DFT results

| Formula | Symmetry | Theory | Volume [Å³/atom] | experiment |
|---|---|---|---|---|
| orthorhombic strontium hafnate | Pnma, no. 62 | GGA-PBE | 13.9 | - |
| cubic ruthenium diselenide | - | B3LYP | 18.5 | volume 17.41 Å³/atom (diffraction) |
| SiS2-type beryllium bromide | - | rVV10 | 26.3 | volume 26.77 Å³/atom (diffraction) |
| mercury chromium selenide | Fd$\bar{3}$m, no. 227 | RPBE | 23.9 | - |
| EuBiW2O9 | Pnma | B3LYP | 14.6 | volume 13.99 Å³/atom (293 K, diffraction) |
| brownmillerite Sr$_2$Co$_2$O$_5$ | Ima2, no. 46 | rVV10 | 13.4 | volume 13.36 Å³/atom (diffraction) |
| manganese orthosilicate olivine | - | revTPSS | 11.5 | volume 11.62 Å³/atom (diffraction) |
| La$_5$Ge$_3$ | P6$_3$/mcm, no. 193 | LAK | 32.2 | - |
| B2 LaAg | - | GGA-PBEsol | 26.4 | volume 26.58 Å³/atom (diffraction) |
| beta-HfB$_2$O$_5$ | - | r²SCAN, at 300 K with vibrations | 8.6 | - |
| D024 HfPd3 | P63/mmc | r²SCAN | 15.7 | volume 15.57 Å³/atom (diffraction) |
| yttrium nickel borocarbide | I4/mmm, no. 139 | r²SCAN, at 300 K with vibrations | 10.9 | - |
| Bi$_7$O$_5$F$_{11}$ | C2, no. 5 | revPBE+D3 | 15.2 | volume 14.85 Å³/atom (293 K, diffraction) |
| Pb3BiV3O12 | Cc | LAK | 17.1 | - |
| B2 TiRu | Pm$\bar{3}$m, no. 221 | GGA-PBEsol | 14.1 | volume 14.47 Å³/atom (diffraction) |
| AgTaO3 | R3c | r²SCANh | 12.1 | volume 12.10 Å³/atom (diffraction) |
| CuSiO$_3$·H$_2$O dioptase | - | AM05 | 10.0 | volume 9.92 Å³/atom (diffraction) |
| cubanite (CuFe$_2$S$_3$) | Pnma, no. 62 | PBE0 | 19.3 | volume 18.68 Å³/atom (diffraction) |
| InPS$_4$ | I$\bar{4}$, no. 82 | r²SCAN+rVV10 | 24.0 | volume 23.87 Å³/atom (diffraction) |
| FeSi-type manganese monosilicide | - | SCAN | 11.7 | volume 11.82 Å³/atom (diffraction) |
| Rh$_2$VSn | I4/mmm, no. 139 | HSE06+D3 | 14.6 | volume 15.04 Å³/atom (diffraction) |
| α-SrSiO3 | C2/c | vdW-DF2 | 15.7 | volume 14.92 Å³/atom (293 K, diffraction) |
| rock-salt europium selenide | - | HSE06+D3 | 28.2 | volume 29.66 Å³/atom (diffraction) |
| hcp cadmium | P6$_3$/mmc, no. 194 | revPBE+D3 | 20.8 | volume 21.59 Å³/atom (diffraction) |